DFT results

Experiment gives Bi2Te3 (rhombohedral tetradymite, R-3m) a band gap of 0.14 eV (film, 10 layers, 300 K, ARPES). Calculations on a 2D form of bismuth telluride Bi₂Te₃ (No. 166) (1 monolayer) with LDA yield a computed VBM–CBM gap of 0.94 eV.
With r²SCAN, we obtain for a N-for-O substitution in strontium copper oxide SrCu₂O₂ (No. 141) (12.5% N doping) a cell length a of 5.472 Å, a lattice parameter c of 9.865 Å, an average distance from the dopant site to its 2 nearest neighbors of 1.798 Å and a volume change per atom of 0.765 %.
With PBE+D3(BJ), we obtain for a 2D form of tetragonal BiIO (3L) an energy of cleavage of 0.32 J/m².
Calculations on the yttrium scandium nitride YSc₂N₃ (No. 71) with AM05 yield a computed VBM–CBM gap of 0.00 eV.
Calculations on W substituting for Hf in monoclinic HfO2 (P21/c) (1 in 8) with PBEsol yield a net spin magnetic moment per cell of 2 Bohr magnetons and a maximum atom-resolved spin moment of 1.412 Bohr magnetons.
With PBE, we obtain for a neutral Al antisite on the Ni site (12-fold site) in Be-Ni-Al compound BeNi₃Al₂ (No. 65) (24-atom supercell) a D(E) averaged from about 0.4 eV below to about 0.4 eV above EF of 0.394 states/eV per atom.
Calculations on the (11-20) surface plane of indium gallium nitride InGaN₂ (No. 156) (5.0 Å thick film) with PBE+D3(BJ) yield an IP of 5.13 eV.
Calculations on B2 LiMg (Pm-3m) with PBE yield a D(E) averaged from about 0.4 eV below to about 0.4 eV above EF of 0.415 states/eV per atom.
Calculations on the (110) surface plane of potassium sodium lithium telluride KNaLi₂Te₂ (No. 51) (4.6 Å thick film) with PBEsol yield an average distance from each atom to its closest neighbor of 2.815 Å, a distance between the top and bottom atomic planes of the slab of 3.068 Å and a separation of the closest pair of atoms of 2.654 Å.
Calculations on a Mo-for-W substitution in CSTiW (No. 187) (1 of 8 replaced) with PBEsol yield a cell length a of 3.167 Å, a lattice parameter c of 11.36 Å, an average distance from the dopant site to its 3 nearest neighbors of 2.126 Å and a volume change per atom of -0.004 %.
With LDA, we obtain for FeSi-type AlPt (001) (4.9 Å thick film) (remark: doubtful: it includes the strain energy of another functional's geometry) an E_surf of 1.73 J/m².
With PET-OMAD-S (machine-learned potential), we obtain for the aluminum gallium hydride AlGaH₆ (No. 74) a bulk modulus B of 29 GPa.
Calculations on GeSe₂Sn (11-20) (No. 160) (8.2 Å thick film) with optB88-vdW (remark: doubtful: it includes the strain energy of another functional's geometry) yield an E_surf of 0.39 J/m².
Calculations on a 2D form of BrIS₂Sb₂ (No. 31) (1 monolayer) with LDA yield an IP of 5.89 eV.
With PBEsol+D3(BJ), we obtain for the (100) surface plane of magnesium lead oxide MgPbO₂ (No. 129) (8.0 Å thick film) an electron affinity of 3.95 eV.
With r²SCAN, we obtain for neutral interstitial Ta in yttrium lutetium tantalum oxide YLuTa₂O₈ (No. 5) (24-atom supercell) a maximum host-atom displacement Δr_max of 0.296 Å.
With MACE-MPA-0+D3(BJ) (machine-learned potential), we obtain for S₅Se₃Sn₄ (No. 156) a formation energy per atom of -0.49 eV atom⁻¹.
With AM05, we obtain for the indium gallium aluminum arsenide In₂GaAl₂As₅ (No. 160) an electron band mass of 0.04 m_e.
Calculations on a 2D form of Bi₂OSe₂ with r²SCAN yield an electron affinity of 4.20 eV.
With LDA, we obtain for a neutral Ge-site vacancy (next to 3 Si and 1 Sn) in Ge₃Si₅Sn₄ (No. 8) (36-atom supercell) (remark: doubtful) a net spin magnetic moment per cell of 0.000 Bohr magnetons.
Experimentally, bulk MgTe (F-43m) has a band gap of 3.5 eV (quoted in the Experimental column of Table 1). With HSEsol, we obtain for rock-salt MgTe (001) (11.9 Å thick film) a computed direct gap Eg,dir of 1.731 eV.
Calculations on neutral interstitial Ge in hexagonal-diamond Ge (No. 194) (48-atom supercell) with PBEsol (remark: doubtful) yield a net spin magnetic moment per cell of 0.464 Bohr magnetons and a maximum atom-resolved spin moment of 0.073 Bohr magnetons.
With PBE, we obtain for the (11-20) surface plane of zirconium tantalum carbide ZrTaC₂ (No. 166) (8.0 Å thick film) (remark: doubtful: it includes the strain energy of another functional's geometry) an E_surf of 3.29 J/m².
Calculations on Br₂GaNiS₂ (No. 25) with rVV10 (remark: doubtful) yield a D(E) averaged from about 0.2 eV below to about 0.2 eV above EF of 0.446 states/eV per atom and a maximum atom-resolved spin moment of 0.134 Bohr magnetons.
With LDA, we obtain for a neutral Sc-site vacancy in NaCl-type AsSc (32-atom supercell) a D(E) averaged from about 0.4 eV below to about 0.4 eV above EF of 0.257 states/eV per atom.
Experiment gives TeZn (F-43m) an ionisation energy of 5.79 eV. With LDA, we obtain for hexagonal TeZn (11-20) (No. 186) (6.4 Å thick film) an IP of 5.63 eV.
With PBEsol, we obtain for Ti substituting for Ta in TaVC2 (R-3m) (1 in 7) an energy of substitution of -0.85 eV.
Calculations on a 2D form of tungsten molybdenum oxide WMoO₆ (No. 31) (2L) with rev-vdW-DF2 yield a computed VBM–CBM gap of 1.20 eV.
With r²SCAN, we obtain for CdHg₃SeTe₃ (No. 8) a mixing energy relative to Cd₄SeTe₃ and Hg₄SeTe₃ in the Cm structure of -4.811 meV atom⁻¹.
With PBE+D3(BJ), we obtain for neutral interstitial Te in BiSbSeTe₂ (No. 1) (30-atom supercell) a maximum host-atom displacement Δr_max of 1.677 Å.
With PET-OMat-S (machine-learned potential), we obtain for a Ti-for-In substitution in indium nitride InN (1 of 18 replaced) an energy of substitution of -3.12 eV.
With PBE, we obtain for the titanium molybdenum phosphide TiMoP₂ (No. 44) a minimum optical phonon frequency ω_min at the Γ point (imaginary modes negative) of 197.8 cm^-1.